formula & space group & system & method & volume [Å³/atom] & measured \\
\hline
Sr$_{4}$BaN$_{2}$S$_{2}$ & C2/m & - & r2SCAN+D3(BJ) & 26 & - \\
In$_{2}$Nb$_{5}$Ti & I4/mmm & - & r²SCAN & 19 & - \\
PtErSb & F$\bar{4}$3m & - & r²SCAN & 23 & - \\
ordered BaSe$_{0.75}$Te$_{0.25}$ & I4/mmm & - & GGA-PBEsol & 37 & - \\
NiAlLa$_{2}$O$_{6}$ & C2/m & - & HSE06 & 11 & - \\
MgZn2O3 & I-4m2 & at 2 GPa & r²SCAN & 12 & - \\
KLaTi2O6 & C2/m & -2% uniaxial strain along [010] & r²SCAN & 17 & - \\
Al$_{2}$InP$_{2}$As & I$\bar{4}$m2 & - & WC & 23 & - \\
ordered La$_{3}$PSe$_{1.5}$S$_{0.5}$ & C2 & - & GGA-PBEsol & 27 & - \\
Y3Sc2AlN6 & P4/mmm & - & PET-MAD-S 1.6 (machine-learned potential) & 13 & - \\
RhPS & P2$_{1}$3 & - & LDA & 15 & - \\
silicon(IV) oxide (SiO$_{2}$) & Cc & biaxial ε$_{∥}$ = +0.8%, (010) plane & GGA-PBEsol & 16 & unstrained SiO2 (Cc): volume 14.74 Å³/atom (diffraction) \\
GaAuLaBa & F$\bar{4}$3m & - & PET-OMat-S (machine-learned potential) & 30 & - \\
CuCa$_{2}$ & I4/mmm & - & LDA & 26 & - \\
GaTiSi & Cmcm & biaxial ε$_{∥}$ = +2.4%, (001) plane & LDA & 15 & - \\
Al$_{3}$Pt$_{2}$Mo$_{2}$Ti & P4mm & - & MACE-MPA-0 (machine-learned potential) & 15 & - \\
AlCuMg$_{4}$ & I422 & - & PET-OMat-S (machine-learned potential) & 20 & - \\
ordered Mg$_{0.5}$Zn$_{0.5}$RbF$_{3}$ & Fm$\bar{3}$m & - & r²SCAN & 14 & - \\
B5P3BiSb & R3m & - & r²SCAN & 15 & - \\
Ag$_{5}$H$_{3}$F$_{2}$ & C2/m & - & PET-MAD-S 1.6 (machine-learned potential) & 12 & - \\
AuNaH$_{2}$ & R$\bar{3}$m & - & r²SCAN & 14 & - \\
ordered In$_{0.4}$Ga$_{0.6}$As$_{0.8}$Sb$_{0.2}$ & Cm & - & GGA-PBEsol & 26 & - \\
barium trisulfide (BaS$_{3}$) & Aea2 & uniaxially strained by -1.2% along [010] & GGA-PBEsol & 27 & unstrained BaS3 (P21212): volume 24.16 Å³/atom (diffraction) \\
Al$_{3}$NiWNb & R3m & - & PET-OMat-S (machine-learned potential) & 14 & - \\
Pd2AuIn3 & P-3m1 & - & rev-vdW-DF2 & 19 & - \\
AuNb$_{2}$C & P6$_{3}$/mmc & - & LDA & 14 & - \\
stannite-type copper zinc tin sulphide & - & - & r²SCAN & 20 & Cu2ZnSnS4 (I-4): volume 20.02 Å³/atom (293 K, diffraction) \\
GaIn$_{2}$AsPSb & P1 & - & r2SCAN-L & 28 & - \\
TiGeP2O & #9 & - & CAM-B3LYP+SOC & 23 & - \\
YNiSe & Amm2 & - & LDA & 17 & - \\
beryllium (Be) & P6$_{3}$/mmc & - & GGA-PBEsol & 8 & volume 8.11 Å³/atom (diffraction) \\
kesterite ZnAg$_{2}$SiSe$_{4}$ & - & - & PET-OMAD-S (machine-learned potential) & 23 & - \\